{"compound": "BaSrTi2O6", "space_group": "Pm, monoclinic", "method": "revPBE", "theoretical widest band gap in the vicinity of the Fermi level [eV]": 1.865, "theoretical energy gap between occupied and unoccupied states [eV]": 1.865, "measured": "BaSrTi2O6 (alloy, Pm-3m): band gap 3.46 eV (film, optical absorption edge)"}
{"compound": "Ga3Al2P5", "space_group": "Cm, monoclinic", "system": "neutral Ga-on-Al antisite (Ga(Al)) (site 2 of 2), 30 atoms per supercell", "method": "HSE06@PBE", "theoretical widest band gap in the vicinity of the Fermi level [eV]": 2.267, "theoretical energy gap between occupied and unoccupied states [eV]": 2.267}
{"compound": "α-LiAlO2", "system": "Si atom occupying an Al lattice site (Si(Al)), -0.75% (0001) biaxial strain ({111} of the parent cubic lattice), 1 out of 7 replaced", "method": "PBEsol+D3(BJ)", "theoretical widest band gap in the vicinity of the Fermi level [eV]": 5.646}
{"compound": "ZnCd2Se2Te", "space_group": "P3m1", "system": "neutral Zn-on-Te antisite, 24-atom cell", "method": "revTPSS", "theoretical widest band gap in the vicinity of the Fermi level [eV]": 0.806, "theoretical energy gap between occupied and unoccupied states [eV]": 0.000}
{"compound": "CdZnC4N4S4", "space_group": "I-4", "system": "neutral N vacancy, 28-atom cell", "method": "HSE06@PBE", "remark": "doubtful", "theoretical widest band gap in the vicinity of the Fermi level [eV]": 1.906}
{"compound": "Sn3SiO8", "space_group": "R-3, rhombohedral", "method": "optB88-vdW", "theoretical widest band gap in the vicinity of the Fermi level [eV]": 1.031, "theoretical energy gap between occupied and unoccupied states [eV]": 1.031}
{"compound": "γ-SnF2", "space_group": "P41212, tetragonal", "system": "In atom occupying a Sn lattice site (In(Sn)), In doping level: 12.5%", "method": "mBJ", "remark": "doubtful", "theoretical widest band gap in the vicinity of the Fermi level [eV]": 2.700}
{"compound": "C40 CrSi2", "space_group": "P6222", "system": "Nb substituting for Cr, 1 in 9", "method": "r2SCANh", "remark": "doubtful: the k-mesh, or the interpolation on it, may be too coarse", "theoretical widest band gap in the vicinity of the Fermi level [eV]": 0.550, "theoretical energy gap between occupied and unoccupied states [eV]": 0.000, "net spin magnetization integrated over the cell [μB]": 0.250, "max. atomic spin moment m_s [μB]": 0.155, "measured": "undoped CrSi2 (C40, P6222): band gap 0.35 eV (thermal gap, resistivity and Hall effect)"}
{"compound": "HfZr3O8", "space_group": "P-42m, tetragonal", "system": "neutral Zr vacancy (V(Zr)) (site 2 of 2), 24 atoms per supercell", "method": "HSE06", "theoretical widest band gap in the vicinity of the Fermi level [eV]": 2.805, "theoretical energy gap between occupied and unoccupied states [eV]": 2.050, "net spin magnetization integrated over the cell [μB]": 4, "max. atomic spin moment m_s [μB]": 0.698}
{"compound": "zinc-blende SiC", "system": "Ge atom occupying a Si lattice site (Ge(Si)), substituted fraction x = 1/16", "method": "MS2", "theoretical widest band gap in the vicinity of the Fermi level [eV]": 1.691, "theoretical energy gap between occupied and unoccupied states [eV]": 1.691, "measured": "undoped SiC (3C, F-43m): band gap 2.4 eV (300 K)"}
{"compound": "W2S2SeTe", "space_group": "P3m1, trigonal", "system": "Nb atom occupying a W lattice site (Nb(W)) (next to 3 S and 3 Te), substituted fraction x = 1/8", "method": "rev-vdW-DF2", "theoretical widest band gap in the vicinity of the Fermi level [eV]": 0.216, "theoretical energy gap between occupied and unoccupied states [eV]": 0.000}
{"compound": "bixbyite In2O3", "space_group": "Ia-3", "system": "Ce substituting for In (site 2 of 2), 1 in 16", "method": "r2SCAN0+D4", "remark": "doubtful: the moment doesn't fit the electron count, so bands are partly filled on this k-mesh", "theoretical widest band gap in the vicinity of the Fermi level [eV]": 3.239, "theoretical energy gap between occupied and unoccupied states [eV]": 0.000, "net spin magnetization integrated over the cell [μB]": 0.750, "max. atomic spin moment m_s [μB]": 0.697, "measured": "undoped In2O3 (cubic, Ia-3): band gap 2.6 eV (indirect, forbidden)"}
{"compound": "cuprite (Cu2O)", "method": "PBEsol", "theoretical widest band gap in the vicinity of the Fermi level [eV]": 0.595, "theoretical energy gap between occupied and unoccupied states [eV]": 0.595, "measured": "band gap 2.0 eV (0 K)"}
{"compound": "cinnabar HgTe", "system": "Se atom occupying a Te lattice site (Se(Te)), substituted fraction x = 1/12", "method": "HSE06@PBE", "theoretical widest band gap in the vicinity of the Fermi level [eV]": 0.796, "theoretical energy gap between occupied and unoccupied states [eV]": 0.796, "measured": "undoped HgTe (F-43m): band gap 0.0 eV (300 K)"}
{"compound": "Cd5ZnS6", "space_group": "P3m1, trigonal", "system": "Se atom occupying a S lattice site (Se(S)) (site 3 of 6), substituted fraction x = 1/18", "method": "HSEsol", "theoretical widest band gap in the vicinity of the Fermi level [eV]": 2.056, "theoretical energy gap between occupied and unoccupied states [eV]": 2.056}
{"compound": "Sr2NBr", "space_group": "R-3m, rhombohedral", "method": "HSE06@PBE", "theoretical widest band gap in the vicinity of the Fermi level [eV]": 2.912, "theoretical energy gap between occupied and unoccupied states [eV]": 2.912}
{"compound": "Sc3InN4", "space_group": "C2/m", "method": "PBE0", "theoretical widest band gap in the vicinity of the Fermi level [eV]": 2.508, "theoretical energy gap between occupied and unoccupied states [eV]": 2.508}
{"compound": "TiPtGe", "space_group": "I-4m2, tetragonal", "system": "neutral Ti-on-Ge antisite (Ti(Ge)), (001) biaxial strain ε = +0.8% (indexed on the ordered crystal's axes), 24 atoms per cell", "method": "PBEsol", "theoretical widest band gap in the vicinity of the Fermi level [eV]": 0.504, "theoretical energy gap between occupied and unoccupied states [eV]": 0.504}
{"compound": "Ga2SeS", "space_group": "P3m1", "method": "rev-vdW-DF2", "theoretical widest band gap in the vicinity of the Fermi level [eV]": 0.897, "theoretical energy gap between occupied and unoccupied states [eV]": 0.897}
{"compound": "4H-SnS2", "space_group": "P63mc, hexagonal", "method": "HSEsol", "theoretical widest band gap in the vicinity of the Fermi level [eV]": 1.828, "theoretical energy gap between occupied and unoccupied states [eV]": 1.828, "measured": "band gap 2.22 eV (4-layer polytype, optical absorption)"}
{"compound": "Ga4Se3S", "space_group": "P3m1, trigonal", "system": "neutral S vacancy (V(S)), 32 atoms per supercell", "method": "HSE06@PBE", "remark": "doubtful", "theoretical widest band gap in the vicinity of the Fermi level [eV]": 0.717}
{"compound": "AlB5N3P3", "space_group": "Cm, monoclinic", "method": "r2SCAN+D3(BJ)", "theoretical widest band gap in the vicinity of the Fermi level [eV]": 0.627, "theoretical energy gap between occupied and unoccupied states [eV]": 0.627}
{"compound": "LaYO3", "space_group": "P1, triclinic", "system": "neutral interstitial H (H(i)), 30 atoms per supercell", "method": "HSE06@PBE", "theoretical widest band gap in the vicinity of the Fermi level [eV]": 4.154, "theoretical energy gap between occupied and unoccupied states [eV]": 0.803, "net spin magnetization integrated over the cell [μB]": 1, "max. atomic spin moment m_s [μB]": 0.050}
{"compound": "SnGeSi14", "space_group": "P-4m2, tetragonal", "system": "neutral Si-on-Sn antisite (Si(Sn)), 64 atoms per supercell", "method": "PBE", "theoretical widest band gap in the vicinity of the Fermi level [eV]": 0.408, "theoretical energy gap between occupied and unoccupied states [eV]": 0.408}